Calculated properties

B3LYP predicts that SnZn4S5 [I-4m2] has a calculated lowest direct bandgap of 2.511 eV.

HSE06@PBE predicts that InGa2AlO6 [#8] (+1.5% biaxial strain in the (001) plane, other dimensions held) has a calculated lowest direct bandgap of 3.937 eV.

HSE06 gives KScTi2O6 [P4/mmm] (on the lattice of KScHf2O6) a calculated lowest direct bandgap of 3.001 eV.

When unstrained BaSnP2O8 (C2/m) is measured, the optical gap is 3.65 eV (UV absorption edge, UV-Vis absorption). HSE06@PBE predicts that α-BaSnP2O8 (+2.4% uniaxial strain along [001], other dimensions held) has a calculated lowest direct bandgap of 5.849 eV.

Experimentally, unstrained Ga0.5In0.5As (alloy, F-43m) has a band gap of 0.75 eV. HSE06 predicts that CuPt-ordered InGaAs2 (+1% biaxial strain in the (0001) plane) has a calculated lowest direct bandgap of 0.202 eV.

HSE06@PBE gives SrBi2O6 [#162] (-3% uniaxial strain along [0001]) a calculated lowest direct bandgap of 2.796 eV.

Experiment gives Al0.5In0.5N (alloy, wurtzite, P63mc) an optical gap of 2.56 eV (film, sputtered on sapphire, degenerate n-type 10^20-10^21 cm-3, Burstein-Moss shifted). vdW-DF-cx predicts that InAlN2 [Cm] (+2.4% biaxial strain in the (100) plane) has a calculated lowest direct bandgap of 1.012 eV.

r2SCAN gives In3GaTe2S2 [#156] (+1.5% biaxial strain in the (0001) plane) a calculated lowest direct bandgap of 0.682 eV.

HSE06@PBE gives Ge3Sn3N8 [#174] a calculated lowest direct bandgap of 1.728 eV.

In the lab, CdZn3O4 (alloy, P63mc) shows a band gap of 2.46 eV (film, near-band-edge luminescence). LAK gives CdZn3O4 [#156] a calculated lowest direct bandgap of 0.739 eV.

PBE predicts that a nanosheet of SnPbSSe (+2.25% biaxial strain in its plane) has a calculated lowest direct bandgap of 1.042 eV.

HSE06@PBE gives α-ZnCl2 a calculated lowest direct bandgap of 5.567 eV.